DFT results

HSE06 run on NaGaAs (sodium gallium arsenide) (C2/m), biaxially strained by -3% in the (001) plane, cell otherwise fixed finished: lowest optical phonon at the zone centre (negative if imaginary) = 80.09 cm⁻¹
PET-MAD-S 1.6 (machine-learned potential) run on Sn2C (I-4m2) finished: volume = 22 Å³ per atom
HSE06 run on ZrPtS3Te (P3m1) (remark: doubtful: it includes the strain energy of another functional's geometry) finished: formation energy = -0.9 eV per atom
PET-OMAD-S (machine-learned potential) run on intermetallic PtRuCuAl3 (Pmm2) finished: formation energy = -0.2 eV per atom
rMS-RPBEl run on hexagonal diamond Si, (0001) biaxial strain, ε = -1.5% finished: calculated smallest direct gap = 1.702 eV; vs observed: unstrained Si (phase not stated): smallest direct gap 3.4 eV (4.2 K, at Γ point)
r2SCAN run on ScSb2S4Br (C2/m) finished: lowest optical phonon at the zone centre (negative if imaginary) = 33.61 cm⁻¹
r2SCAN run on intermetallic LaAgCuIn3 (P-6m2) finished: volume = 23 Å³ per atom
PBEsol run on NiGe (nickel germanide) (Pmmn) finished: volume = 13 Å³ per atom; vs observed: NiGe (Pnma): volume 13.40 Å³/atom (diffraction)
PBEsol run on FrLiMgTeSe (C2221) finished: elastic Debye temperature = 160.6 K
BEEF-vdW run on pyrite-type GeO2 finished: highest zone-centre vibration of the computed cell = 657.7 cm⁻¹
LDA run on MgCuTeF (P4/nmm) finished: volume = 16 Å³ per atom
vdW-DF3-opt1 run on Ba2AgP (R-3m) finished: calculated smallest direct gap = 0.727 eV
HSE06 run on intermetallic Rh7Sn (Fm-3m) (remark: doubtful) finished: density of states within about 0.2 eV of the Fermi level = 0.907 states/eV per atom
MS2 run on SrAlGaSe4 (strontium aluminum gallium selenide) (Ama2) finished: calculated smallest direct gap = 2.922 eV
r2SCAN run on ordered Sc0.75Ga0.25N (Cmmm), (010) biaxial strain, ε = -1% finished: lowest optical phonon at the zone centre (negative if imaginary) = 70.89 cm⁻¹
HISS run on Cu3N (copper nitride) (Pm-3m), (110) biaxial strain, ε = +2.4% finished: volume = 14 Å³ per atom; vs observed: unstrained Cu3N (Pm-3m): volume 13.87 Å³/atom (diffraction)
DD-RSH-CAM+SOC run on Cu2GaAlTe4 (copper gallium aluminum telluride) (I-4) finished: calculated smallest direct gap = 1.655 eV; vs observed: Cu2GaAlTe4 (alloy, I-42d): band gap 1.65 eV (film, optical absorption)
r2SCAN run on CdHgZn2S4 (Cm), -0.75% uniaxial strain along [010] finished: volume = 22 Å³ per atom
PBEsol+D3 run on BaMgS2 (barium magnesium sulfide) (Cmcm) (remark: doubtful: it includes the strain energy of another functional's geometry) finished: formation energy = -1.8 eV per atom
r2SCAN run on HfZrW2V4Ge4 (I4mm) finished: volume = 15 Å³ per atom
PBEsol run on MgCd2Zn2O5 (magnesium cadmium zinc oxide) (Imm2) finished: bulk modulus = 122 GPa
r²SCAN+SOC run on Ba2Y2Ag2SeS5 (Cm) (remark: doubtful: it includes the strain energy of another functional's geometry) finished: formation energy = -1.9 eV per atom
HSE06 run on Ga2AlP2As (Cm), [100] axis strained uniaxially by -0.8% finished: calculated band gap = 2.1 eV
MACE-MPA-0 (machine-learned potential) run on Ca2MgN2 (calcium magnesium nitride) (C2/m), biaxially strained by +1% in the (001) plane, cell otherwise fixed finished: energy relative to the unstrained cell = 1.607 meV/atom, mean in-plane stress, positive in tension = 1.445 GPa
MACE-MPA-0 (machine-learned potential) run on InGa5NPSb4 (Pmm2) finished: volume = 25 Å³ per atom
r2SCAN run on BaCaSbBr (R-3m) finished: formation energy = -1.8 eV per atom
mBJ run on GeSi6C7 (I-4m2) finished: hole mass (harmonic mean over directions) = 0.542 m_e
r²SCAN+rVV10 run on intermetallic Ni2Co3Pd (P-6m2), (11-20) biaxial strain, ε = -1% finished: density of states within about 0.2 eV of the Fermi level = 0.909 states/eV per atom, spin polarisation near the Fermi level = -69.50 %, largest spin moment on one atom = 2.027 μB, energy relative to the unstrained cell = 2.288 meV/atom, mean in-plane stress, positive in tension = -3.321 GPa
r2SCAN run on antiperovskite Mn4N (Pm-3m), at 12 GPa (remark: doubtful; without LO-TO splitting) finished: highest zone-center phonon = 601 cm⁻¹
HSE06+D3(BJ) run on Hf4TiS6Se4 (P3m1) (remark: doubtful: it includes the strain energy of another functional's geometry) finished: formation energy = -1.7 eV per atom
PET-OMAD-S (machine-learned potential) run on RbZnLuBr6 (P312) finished: elastic constant C44 = 5.54 GPa, Poisson's ratio (Hill average) = 0.347, longitudinal speed of sound in a polycrystal = 2.269 km/s, transverse speed of sound in a polycrystal = 1.098 km/s, elastic Debye temperature = 113.0 K
PBEsol run on intermetallic V5Fe (Cmmm) finished: lowest optical phonon at the zone centre (negative if imaginary) = 156.7 cm⁻¹